DFT results

Ba3LaY3O9 (R3)
functional: DFT-r2SCAN
atomic volume: 17.8 Å3/atom

AuScS2 (R-3m)
functional: DFT (LDA)
atomic volume: 21.3 Å3/atom

In3AlSb2As2 (R3m), -1.2% biaxial strain in the (0001) plane
functional: MACE-MPA-0 (machine-learned potential)
atomic volume: 30.5 Å3/atom

ordered Ga0.625Al0.375As (P3m1, No. 156)
functional: PET-OMat-S (machine-learned potential)
atomic volume: 23.7 Å3/atom

Heusler TiRu2Sn
functional: optPBE-vdW
atomic volume: 15.7 Å3/atom

NaInGeO4 (I-4, No. 82)
functional: MACE-MPA-0 (machine-learned potential)
atomic volume: 17.0 Å3/atom

LaPdGa2Si (Imm2, No. 44)
functional: optB88-vdW
atomic volume: 19.6 Å3/atom

copper (Cu) (Fm-3m, No. 225)
functional: EAM (force field)
atomic volume: 12.0 Å3/atom
experiment: volume = 11.60 Å³/atom (diffraction)

AlBN2 (Pm, No. 6), -1% strain applied along the [100] axis
functional: r2SCAN+rVV10
atomic volume: 9.3 Å3/atom

InRuAs (P-62m, No. 189)
functional: MACE-MPA-0 (machine-learned potential)
atomic volume: 17.6 Å3/atom

KRhTe2 (P-3m1, No. 164)
functional: r2SCAN+D3(BJ)-ATM
atomic volume: 27.8 Å3/atom

ordered In0.25Ga0.75Te0.5S0.5 (P3m1, No. 156), pressure: 1.5 GPa
functional: vdW-DF3-opt1
atomic volume: 25.5 Å3/atom

WPtAg (P4/nmm, No. 129), (001) biaxial strain, ε = +2.4%
functional: TM
atomic volume: 16.1 Å3/atom

magnesium germanium nitride (MgGeN2) (R-3m, No. 166)
functional: DFT-r2SCAN
atomic volume: 9.4 Å3/atom

D022 titanium trialuminide (I4/mmm, No. 139)
functional: DFT-HSE06
atomic volume: 15.7 Å3/atom

ordered IrSi0.5Ge1.5 (Pm, No. 6)
functional: PET-OMat-S (machine-learned potential)
atomic volume: 17.1 Å3/atom